Simulation summary

In₂HfO₅ (Cmcm, orthorhombic) / PET-OMAD-S (machine-learned potential) / volume per atom: 14.2 Å³/atom
SrInSnH (P3m1, trigonal) / mBEEF / volume per atom: 25.2 Å³/atom
ordered Ba₀.₅Sr₀.₅Ag₂S₂ (C2/m, monoclinic) / LDA / volume per atom: 21.6 Å³/atom
Ta₄Mo₃ (R-3m, rhombohedral) / r2SCAN / volume per atom: 16.8 Å³/atom
ordered In₀.₄Ga₀.₆As₀.₂Sb₀.₈ (R3m, rhombohedral) / PBEsol / volume per atom: 29.7 Å³/atom
Sr₆ZrO₈ (Fm-3m, cubic), +1.5% uniaxial strain along [111] / MACE-MPA-0 (machine-learned potential) / volume per atom: 18.0 Å³/atom
Se5S3 (P1), at 6 GPa / HSE06+D3 / volume per atom: 22.1 Å³/atom
NiCu₂Sn (P4/mmm, tetragonal) / LDA / volume per atom: 12.8 Å³/atom; vs measured: NiCu2Sn (Fm-3m): volume = 13.26 Å³/atom (diffraction)
Zr₂NiAg (Fm-3m, cubic) / OFR2 / volume per atom: 17.9 Å³/atom
Ag2ZnHfTe4 (I-4) / N12 / volume per atom: 31.4 Å³/atom
Ti₂Ge (P4/nmm, tetragonal) / r2SCAN-L / volume per atom: 16.3 Å³/atom
In₂SiS (I-42d, tetragonal) / mBEEF / volume per atom: 27.4 Å³/atom
K₂NaCuF₆ elpasolite / r2SCAN / volume per atom: 13.7 Å³/atom
In2ZnZrN4 (Pm) / SCAN+rVV10 / volume per atom: 14.6 Å³/atom
LuIr (P6₃/mmc, hexagonal), -2.4% uniaxial strain along [0001] / N12 / volume per atom: 21.3 Å³/atom; vs measured: unstrained LuIr (Pm-3m): volume = 18.50 Å³/atom (diffraction)
BBr₃ (P6₃/m, hexagonal), at 1 GPa / r2SCAN+D3(BJ) / volume per atom: 27.7 Å³/atom; vs measured: BBr3 (P63/m) at ambient pressure: volume = 30.65 Å³/atom (diffraction)
TiSiC2 (P3m1), at 3 GPa / PET-OMat-S (machine-learned potential) / volume per atom: 11.7 Å³/atom
Hf2TiNbN (P4/mmm) / MS-PBEl / volume per atom: 16.4 Å³/atom
MoN₂ (P-6m2, hexagonal), at 4 GPa / PBEsol / volume per atom: 9.2 Å³/atom
KCdP (P-6m2) / rSCAN / volume per atom: 28.1 Å³/atom
RuPdNi₂Si₈ (P4/mmm, tetragonal) / PBEsol / volume per atom: 14.1 Å³/atom
B4N3P (Cm) / PBEsol / volume per atom: 7.2 Å³/atom
MnGa2Se4 (I-4), -2.4% biaxial strain in the (001) plane / HSE06 / volume per atom: 25.0 Å³/atom; vs measured: unstrained MnGa2Se4 (I-4): volume = 24.76 Å³/atom (diffraction)
VF₅ (P4/n, tetragonal), at 3 GPa / SevenNet-l3i5+D3(BJ) (machine-learned potential) (remark: doubtful: it relaxed to a cell whose proportions differ from the given one's by over 8%) / volume per atom: 11.8 Å³/atom; vs measured: VF5 (Pnma) at ambient pressure: volume = 14.16 Å³/atom (diffraction)
Ag₃SO₄F (P-43m, cubic) / TPSS / volume per atom: 14.1 Å³/atom
ordered W₀.₇₅Mo₀.₂₅Se₀.₅Te₁.₅ (P3m1, trigonal), +2.4% uniaxial strain along [1-100] / rVV10 / volume per atom: 25.6 Å³/atom
Cu3Au-type HfPt₃ / SCAN / volume per atom: 15.5 Å³/atom; vs measured: HfPt3 (P63/mmc): volume = 15.83 Å³/atom (diffraction)
ordered In₀.₅Ga₀.₅As₀.₂₅P₀.₇₅ (R3m, rhombohedral), at 2 GPa / WC / volume per atom: 23.3 Å³/atom
foordite (SnNb₂O₆), -2.4% uniaxial strain along [100] / PBEsol / volume per atom: 12.7 Å³/atom; vs measured: unstrained SnNb2O6 (C2/c): volume = 12.87 Å³/atom (diffraction)
Cu₂SiO₃ (Cmc2₁, orthorhombic) / PBEsol / volume per atom: 13.0 Å³/atom
Mo₂Si₃C₅ (R3m, rhombohedral), -1% uniaxial strain along [0001] / vdW-DF3-opt1 / volume per atom: 11.3 Å³/atom
GeSiC (P3m1), at 9 GPa / GFN1-xTB (tight binding) / volume per atom: 14.3 Å³/atom